Simulation summary

SnCoCuSe4 in #74, cell parameters taken from CuCoSnS4 by HSE06 => theoretical direct gap E_g,dir 0.675 eV
C4H8N2O3 in #4, at 3 GPa by GW (G₀W₀@r2SCAN) => theoretical direct gap E_g,dir 7.570 eV
BiSr2AsO2Te3 in #8 by HSE06 => theoretical direct gap E_g,dir 1.540 eV
Pb3Mg2Se4Te in #44 by r2SCAN => theoretical direct gap E_g,dir 1.261 eV
CO2-I by GW (G₀W₀@PBE) => theoretical direct gap E_g,dir 10.50 eV
LuOBiS2 in #129, cell parameters taken from CeOBiS2 by rev-vdW-DF2 => theoretical direct gap E_g,dir 0.710 eV
BiCaSbB2O7 in #146 by HSE06 => theoretical direct gap E_g,dir 3.954 eV, hole effective mass (harmonic mean over directions) 1.660 m₀
Al3Ga3In2P8 in #156 by GW (G₀W₀@HSE06) => theoretical direct gap E_g,dir 2.243 eV
CuAsS in #60 by SOGGA11-X => theoretical direct gap E_g,dir 2.912 eV
Ba2Si3O8 in #4, -0.75% equibiaxial strain in (001) by HSE06 => theoretical direct gap E_g,dir 6.312 eV
Ag5PO4F2 in Amm2, -3% uniaxial strain along [100] by HSE06 => theoretical direct gap E_g,dir 2.026 eV, strain energy 2.879 meV per atom, σ (uniaxial, tension positive) -1.932 GPa
Hg2CdMgS4 in #160 by HSE06 => theoretical direct gap E_g,dir 1.258 eV
HgBH5 in #15 by B3PW91 => theoretical direct gap E_g,dir 1.900 eV
OII-HfO2 by HSE06 => theoretical direct gap E_g,dir 4.931 eV; vs experiment: HfO2 (monoclinic, P21/c): smallest direct gap 5.61 eV (powder, 300 K, diffuse reflectance)
Sn2Pb3SeTe4 in #8 by r2SCAN => theoretical direct gap E_g,dir 0.545 eV
CdPO2F in #11 by MVS => theoretical direct gap E_g,dir 2.409 eV
Sc2Sr2BaO6 in #139 by HSE06 => theoretical direct gap E_g,dir 3.382 eV, hole effective mass (harmonic mean over directions) 1.282 m₀
2H-WTe2 in P63/mmc by LAK => theoretical direct gap E_g,dir 1.118 eV
InGeTe3 in #162 by evGW0@r2SCAN => theoretical direct gap E_g,dir 1.250 eV
SiSe2 in P-3m1 by HSE06+D3(BJ) => theoretical direct gap E_g,dir 1.867 eV, optical transition energy (median) 5.939 eV
In2Te3 in #44 by BEEF-vdW (remark: doubtful: the gap is so narrow that the bands may be crossed or inverted) => theoretical direct gap E_g,dir 0.135 eV; vs experiment: In2Te3 (F-43m): smallest direct gap 1.14 eV (298 K)
HfLu2SrO6 in #148, +2% equibiaxial strain in (0001) by MS2 => theoretical direct gap E_g,dir 3.883 eV
C18H10Cl2O2Se2 in #2 by LDA => theoretical direct gap E_g,dir 1.101 eV
akimotoite (MgSiO3) in R-3 by LDA => theoretical direct gap E_g,dir 6.352 eV; vs experiment: MgSiO3 (enstatite, Pbca): band gap 8.8 eV (300 K, normal-incidence specular reflectance)
HgCdZn3SeTe4 in #6, +3% uniaxial strain parallel to [010] by HSE06 => theoretical direct gap E_g,dir 0.738 eV
cubic BaTiO3 in Pm-3m, -2.4% biaxial strain in the (001) plane, other dimensions held by r2SCAN+SOC => theoretical direct gap E_g,dir 2.274 eV; vs experiment: unstrained BaTiO3 (Pm-3m): band gap 3.41 eV (thermal gap from high-temperature equilibrium conductivity (above 600 C), conductivity minimum vs PO2)
N2S7 in P-1 by HSE06+D3(BJ) => theoretical direct gap E_g,dir 3.040 eV
LaH2Br in #166, shear strain of +2.25% between the [11-20] and [0001] directions by revM06 => theoretical direct gap E_g,dir 5.434 eV
Au2Li2SeS in #12, +0.5% equibiaxial strain in (010) by mBJ => theoretical direct gap E_g,dir 2.307 eV
Na2MgSiSe4 in #121 by r2SCAN => theoretical direct gap E_g,dir 2.295 eV
C8H5ClN4 in #2 by HSE06+D3(BJ) => theoretical direct gap E_g,dir 4.074 eV, hole effective mass (harmonic mean over directions) 1.940 m₀
K2TeBrCl5 in I4mm by evGW0@r2SCAN => theoretical direct gap E_g,dir 4.509 eV